Computed values

- CoPtNi in P6̄m2: EAM (force field) elastic constant C44 44.86 GPa, Poisson's ratio (Hill average) 0.366, longitudinal speed of sound in a polycrystal 4.742 km/s, transverse speed of sound in a polycrystal 2.182 km/s, elastic Debye temperature 321.2 K
- CsTmO₂ in R3̄m: SevenNet-0 (machine-learned potential) formation energy -2.70 eV/atom
- RbCuC2 in P42/mmc: DFT-PBEsol electron effective mass 0.42 m_e
- TiVN₂ in R3̄m, 2:2 superlattice: PET-OMat-S (machine-learned potential) formation energy -1.40 eV/atom
- Sc₄Mn₄Si₃Ge in Pm: r2SCAN+rVV10 (remark: doubtful: it includes the strain energy of another functional's geometry) formation energy -0.69 eV/atom
- Cs2BiSbS4 in R3m, 1 + 1 superlattice: DFT (r2SCAN) formation energy -0.83 eV/atom
- TiVB₂ in C2/m, 2:2 superlattice: DFT-PBEsol density of states within about 0.4 eV of the Fermi level 0.467 states/eV per atom
- Mg2ZnAs2 in P3m1: hybrid DFT (HSE06) lattice constant a 4.153 Å, lattice constant c 6.716 Å, density 4.368 g/cm³, mean distance to the nearest neighbour 2.611 Å, mean distance from Zn to its 7 nearest neighbours 2.762 Å
- Th₂SnPbS₆ in Pm, 1:1 superlattice: DFT (r2SCAN) formation energy -1.57 eV/atom
- Pb₃NBi in P6₃/mmc: PET-OMAD-S (machine-learned potential) bulk modulus 45 GPa
- BSe, ultrathin sheet, parallel-stacked bilayer, Se on top of B: HSE06+D3 calculated band gap 3.29 eV
- MgCu2SnS4 in P-42m: DFT (r2SCAN) formation energy -0.74 eV/atom
- CsCl-type RhIn in Pm-3m: DFT (r2SCAN) calculated band gap 0.00 eV
- Hf2TaNbMn4 in P4/mmm, 1 + 1 superlattice: DFT (r2SCAN) density of states within about 0.4 eV of the Fermi level 0.720 states/eV per atom, spin polarisation near the Fermi level -50.26 %, largest spin moment on one atom 0.632 μB
- Fe₂B in I4/mcm: DFT-PBEsol formation energy -0.37 eV/atom [observed: formation enthalpy = -66.89 kJ/mol (powder, 298 K)]
- CoPd2InSb in P-6m2: GAM density of states within about 0.4 eV of the Fermi level 0.693 states/eV per atom, spin polarisation near the Fermi level -24.12 %
- Pd₃Cu₂Sb in Cmmm: r2SCAN+SOC (remark: doubtful: it includes the strain energy of another functional's geometry) formation energy -0.24 eV/atom
- WZ GaAs: DFT (r2SCAN) volume 22.8 Å³/atom [observed: GaAs (F-43m): volume = 22.59 Å³/atom (diffraction)]
- Mo2CoPt in I4/mmm: PET-OMat-S (machine-learned potential) bulk modulus 249 GPa
- AgAuAl₂ in Pm, 1:1 superlattice: DFT-PBEsol density of states within about 0.4 eV of the Fermi level 0.228 states/eV per atom
- Li₂GeSe₃ in Cc: PET-OMAD-S (machine-learned potential) shear modulus (Hill average) 10.08 GPa, Young's modulus (Hill average) 27.05 GPa, highest zone-centre vibration of the computed cell 381.4 cm⁻¹, Poisson's ratio (Hill average) 0.342, longitudinal speed of sound in a polycrystal 3.295 km/s, transverse speed of sound in a polycrystal 1.617 km/s
- TaNb₂SiGe in Cmmm, 2:2 superlattice: TM density of states within about 0.4 eV of the Fermi level 0.540 states/eV per atom
- RbTlF₂ in Pmma, 4:4 superlattice: OFR2 (remark: doubtful: it includes the strain energy of another functional's geometry) formation energy -2.13 eV/atom
- Ti₂Mn in I4/mmm: WC calculated band gap 0.00 eV
- B2 MgLi in Pm3̄m: WC formation energy -0.06 eV/atom
- hcp Pd: LAK density of states within about 0.4 eV of the Fermi level 1.798 states/eV per atom
- SrCaF4 in P4/mmm, 1 + 1 superlattice: hybrid DFT (HSE06) volume 15.0 Å³/atom
- B2 IrAl in Pm-3m: RPA@r2SCAN formation energy -0.98 eV/atom [observed: formation enthalpy = -185 kJ/mol (give or take 0.018, by direct synthesis calorimetry)]
- Hf₂TaWSi₂ in Pmn2₁, 2:2 superlattice: PET-OMat-S (machine-learned potential) elastic Debye temperature 365.9 K
- MoRuSi in Pnma: PET-MAD-S 1.6 (machine-learned potential) volume 13.8 Å³/atom
- GeSe₂ in I4̄2d: DFT-PBEsol volume 26.7 Å³/atom
- Ge₂STe in Pm: hybrid DFT (HSE06) onset of strong absorption (10 per μm) 1.093 eV, reflectance at 589 nm 40.56 %, extinction coefficient at 589 nm 1.163, refractive index at 193 nm 1.265, extinction coefficient at 193 nm 2.397